{"formula": "Al2MgO4 spinel", "xc": "r2SCAN", "V/N [Å^3/atom]": 9, "experiment": "volume = 9.42 Å³/atom (diffraction)"}
{"formula": "Ag", "sg": "No. 10", "case": "no spin", "xc": "r2SCAN+rVV10", "V/N [Å^3/atom]": 18, "experiment": "Ag (Fm-3m): volume = 16.87 Å³/atom (diffraction)"}
{"formula": "Sr2C3", "sg": "No. 12", "xc": "r2SCAN+rVV10", "V/N [Å^3/atom]": 17}
{"formula": "L21 PbMnRh2", "xc": "r2SCAN", "V/N [Å^3/atom]": 16, "experiment": "volume = 15.87 Å³/atom (diffraction)"}